AlInAsSb in #160, silicon at the arsenic position, doped with 25% silicon | DFT (PBEsol) | density of states within about 0.4 eV of the Fermi level 0.446 states/eV per atom
rock-salt InTe, neutral indium-site vacancy, 32-site supercell | AM05 | density of states within about 0.4 eV of the Fermi level 0.404 states/eV per atom
AlY$_{2}$Si$_{2}$ in #71, gallium at the silicon position, doped with 10% gallium | DFT (r2SCAN) | density of states within about 0.4 eV of the Fermi level 0.438 states/eV per atom
Al$_{2}$AgNiRu in #107, palladium at the ruthenium position, site fraction 1/5 | AM05 | density of states within about 0.4 eV of the Fermi level 0.420 states/eV per atom
Sn$_{4}$Si$_{4}$C$_{5}$Ge$_{3}$ in #6, neutral silicon-site vacancy (site 2 of 4), 32-site supercell | DFT (PBEsol) | density of states within about 0.4 eV of the Fermi level 0.169 states/eV per atom
pyrite-type RhTe$_{2}$, neutral antisite rhodium on the tellurium sublattice, 24-site supercell | DFT (r2SCAN) | density of states within about 0.4 eV of the Fermi level 0.628 states/eV per atom
PtIr3Ge2Si2 in Pm | WC | density of states within about 0.4 eV of the Fermi level 0.285 states/eV per atom
HfTa2C3 in Immm | WC | density of states within about 0.4 eV of the Fermi level 0.280 states/eV per atom
TiHfSi$_{2}$ in #26, neutral titanium-site vacancy (site 1 of 2), 32-site supercell | DFT (LDA) | density of states within about 0.4 eV of the Fermi level 0.421 states/eV per atom
VNbN$_{2}$ in #187, tantalum at the niobium position, doped with 25% tantalum | DFT (PBEsol) | density of states within about 0.4 eV of the Fermi level 0.205 states/eV per atom
SiC in #25, nitrogen at the carbon position (next to 4 C), +2.4% (010) epitaxial strain, dopant fraction 1/16 | DFT (PBE) | density of states within about 0.4 eV of the Fermi level 0.176 states/eV per atom
MoW$_{2}$NbS$_{8}$ in #25, bromine at the sulfur position (next to 2 Mo and 1 W), site fraction 1/32 | DFT (LDA) | density of states within about 0.4 eV of the Fermi level 0.202 states/eV per atom
MnCo2Ge in Fm-3m | PW91 | density of states within about 0.4 eV of the Fermi level 0.389 states/eV per atom | largest spin moment on one atom 2.969 μB [experiment: ordered moment 3.25 μB (for Mn, XMCD)]
tungsten titanium molybdenum oxide (W2TiMoO8) in No. 8, N replacing O (NO) (site 6 of 8), 6.25% N | DFT (r2SCAN) | density of states within about 0.4 eV of the Fermi level 0.202 states/eV per atom
TiN in #139, selenium at the nitrogen position, -0.75% (001) epitaxial strain, dopant fraction 1/16 | DFT (PBEsol) | density of states within about 0.4 eV of the Fermi level 0.398 states/eV per atom
NbMo3Se8 in Pmm2 | PBE+D3(BJ) (remark: doubtful) | density of states within about 0.4 eV of the Fermi level 0.279 states/eV per atom
Ta$_{3}$S$_{4}$ in #12 | DFT (r2SCAN) | density of states within about 0.4 eV of the Fermi level 0.400 states/eV per atom
MoP in #156, neutral molybdenum self-interstitial, 36-site supercell | DFT (PBEsol) | density of states within about 0.4 eV of the Fermi level 0.424 states/eV per atom
Cr$_{2}$Ti$_{4}$CN in #164 | DFT (r2SCAN) | density of states within about 0.4 eV of the Fermi level 0.622 states/eV per atom | spin polarisation near the Fermi level 15.37 % | largest spin moment on one atom 2.923 μB
NbTiSi$_{4}$ in #22 | DFT (PBE) | density of states within about 0.4 eV of the Fermi level 0.289 states/eV per atom
Nb3Cl8 in P-3m1 | DFT (LDA) (remark: doubtful) | density of states within about 0.4 eV of the Fermi level 0.251 states/eV per atom
AuMn in #221 | DFT (PBEsol) (remark: not the ground state) | density of states within about 0.4 eV of the Fermi level 0.641 states/eV per atom | spin polarisation near the Fermi level -51.45 % | largest spin moment on one atom 3.848 μB [experiment: AuMn (body-centred tetragonal, c/a < 1, P4/mmm): ordered moment 4.2 μB (for Mn)]
MgCNi3 in R-3m | DFT (PBE) (remark: doubtful) | density of states within about 0.4 eV of the Fermi level 0.688 states/eV per atom
fluorite-type NiSi$_{2}$ | DFT (PBEsol) | density of states within about 0.4 eV of the Fermi level 0.289 states/eV per atom
TaScB$_{4}$ in #47 | DFT (PBEsol) | density of states within about 0.4 eV of the Fermi level 0.111 states/eV per atom
VZr$_{3}$Hf$_{2}$N$_{6}$ in #5 | DFT (PBE) | density of states within about 0.4 eV of the Fermi level 0.383 states/eV per atom
MoTaS$_{2}$Se$_{2}$ in #187, neutral antisite sulfur on the selenium sublattice, 24-site supercell | SCAN (remark: doubtful) | density of states within about 0.4 eV of the Fermi level 0.369 states/eV per atom
AlCu in R-3m, neutral Cu-on-Al antisite, 32-atom cell | DFT (PBE) (remark: doubtful) | density of states within about 0.4 eV of the Fermi level 0.329 states/eV per atom
Al$_{2}$Mo$_{3}$Nb$_{3}$C$_{4}$ in #164, titanium at the molybdenum position (6-fold site), doped with 16.7% titanium | DFT (r2SCAN) | density of states within about 0.4 eV of the Fermi level 0.417 states/eV per atom
Si$_{5}$C in #119 | GFN1-xTB (tight binding) | density of states within about 0.4 eV of the Fermi level 0.086 states/eV per atom
Ag$_{4}$SrSb$_{2}$ in #166 | PBEsol+D3(BJ) | density of states within about 0.4 eV of the Fermi level 0.173 states/eV per atom
Ti3CN2 in P-1, As substituting for N (site 3 of 3), 1 in 12 | DFT (PBEsol) | density of states within about 0.4 eV of the Fermi level 0.350 states/eV per atom